Calculated properties

Crystal & Space group & System & Theory & Remark & Result & measured \\
\hline
LaAuO2 & Pnnm, no. 58 & (010)-plane biaxial strain: +1% & DFT-HSE06 & - & computed min. direct gap 3.454 eV; strain energy 1.450 meV atom⁻¹; average in-plane normal stress (+ tensile, − compressive) 1.555 GPa & - \\
SrPbMo2O8 & I-4, no. 82 & +1.6% strain along the [001] axis, no transverse cell relaxation & RS-DDH & - & computed min. direct gap 5.399 eV & - \\
Ba2MgUO6 & Fm-3m, no. 225 & (111)-plane biaxial strain: +3% & DFT-r2SCAN & - & computed min. direct gap 2.263 eV & - \\
Pb4AgAuO6 & Cmcm, no. 63 & at 20 GPa & M08-SO & - & computed min. direct gap 3.658 eV & - \\
Na4In4As3P & P1, no. 1 & - & DFT (LDA) & doubtful: the gap is so narrow that the bands may be crossed or inverted & computed min. direct gap 0.242 eV & - \\
CsKSn2As2 & P3m1, no. 156 & - & DFT-r2SCAN & - & computed min. direct gap 0.575 eV & - \\
Li10SnP2S12 & P42mc, no. 105 & - & r²SCAN+SOC & - & computed min. direct gap 2.527 eV & - \\
In2B2N3As & Imm2, no. 44 & - & DFT-HSE06 & - & computed min. direct gap 0.741 eV & - \\
SrO & Pm-3m & at 15 GPa & DFT (LDA) & - & computed min. direct gap 2.514 eV & SrO (NaCl type, Fm-3m) at ambient pressure: smallest direct gap 5.79 eV (single crystal, 2 K, direct gap at X point) \\
B20 RuGe & P213 & - & HSEsol & - & computed min. direct gap 0.702 eV & band gap 0.15 eV (B20 cubic, ceramic, electrical resistivity) \\
SnPt3S3Se5 & Pm & +2% biaxial strain in the (001) plane, other dimensions held & r²SCAN+D3(BJ) & - & computed min. direct gap 0.802 eV & - \\
MgCd2Te3 & C2, no. 5 & - & TASK & - & computed min. direct gap 2.112 eV & - \\
Rb2LiAuH6 & I4/mmm, no. 139 & - & HSE12 & - & computed min. direct gap 4.208 eV; hole conductivity effective mass (directional harmonic mean) 0.851 m_e & - \\
okayamalite (Ca2B2SiO7) & - & - & DFT-PBEsol & - & computed min. direct gap 6.002 eV & - \\
Mo3Se2Te4 & P-6m2, no. 187 & - & DFT-r2SCAN & - & computed min. direct gap 0.397 eV & - \\
B8 magnesium telluride & - & - & rev-vdW-DF2 & - & computed min. direct gap 1.913 eV & MgTe (F-43m): band gap 3.5 eV (quoted in the Experimental column of Table 1) \\
Zn2SnSiSb4 & I-4 & - & SCAN0 & - & computed min. direct gap 1.642 eV & - \\
C6H4S4 & P-1, no. 2 & - & HSE12 & - & computed min. direct gap 3.000 eV; hole conductivity effective mass (directional harmonic mean) 2.344 m_e & - \\
Hg2Mg3SSe4 & R3m & - & DFT-HSE06 & - & computed min. direct gap 1.063 eV & - \\
GaB4As3PSb & P1 & +2% biaxial strain in the (100) plane & DFT-HSE06 & - & computed min. direct gap 2.422 eV & - \\
CaWSe4 & P2/c, no. 13 & - & r²SCAN0 & - & computed min. direct gap 1.754 eV & - \\
Rb4BeAsP & R3m & on the lattice of Cs4BeAsP & rSCAN & - & computed min. direct gap 0.897 eV & - \\
Ruddlesden-Popper Ba2SnO4 & I4/mmm & +4.5% shear strain between [110] and [001] & DFT-HSE06 & - & computed min. direct gap 4.769 eV; strain energy 4.813 meV atom⁻¹; shearing stress 2.102 GPa & - \\
SrGaTaS5 & C2/c, no. 15 & - & DFT-PBEsol & doubtful: the gap is so narrow that the bands may be crossed or inverted & computed min. direct gap 0.129 eV & - \\
ordered Sn0.5Ge0.5O2 & I-4m2, no. 119 & - & DFT-HSE06 & - & computed min. direct gap 3.905 eV; arithmetic mean of the Voigt and Reuss shear moduli 71.98 GPa; modulus of elasticity (Hill average) 191.0 GPa; C11 323.0 GPa; C12 96.27 GPa; C13 139.2 GPa & - \\
Cu6TaVTe8 & P-4m2 & +3% biaxial strain in the (110) plane, other dimensions held & DFT-HSE06 & - & computed min. direct gap 1.669 eV; hole conductivity effective mass (directional harmonic mean) 0.454 m_e; strain energy 7.935 meV atom⁻¹; average in-plane normal stress (+ tensile, − compressive) 1.760 GPa & - \\
SrMg5P4 & P-3m1 & +1.5% shear strain between [11-20] and [0001] & mTASK & - & computed min. direct gap 3.356 eV & - \\
CdSnBr6 & R-3, no. 148 & - & DFT-HSE06 & - & computed min. direct gap 1.972 eV & - \\
YLuTa2N4O2 & Fmm2, no. 42 & fixed LaLuTa2N4O2 cell & LC-ωPBE & - & computed min. direct gap 6.767 eV; median optical transition energy E_med 11.24 eV & - \\
W3Se2Te4 & P-6m2, no. 187 & fixed V3Se2Te4 cell & DFT-r2SCAN & - & computed min. direct gap 0.268 eV & - \\
AlGa3Te3Se & Cm, no. 8 & +1% (001) biaxial strain, out-of-plane dimension fixed & rev-vdW-DF2 & - & computed min. direct gap 0.444 eV & - \\
HfPt2Se5Te & Cm, no. 8 & - & BEEF-vdW & - & computed min. direct gap 0.592 eV & - \\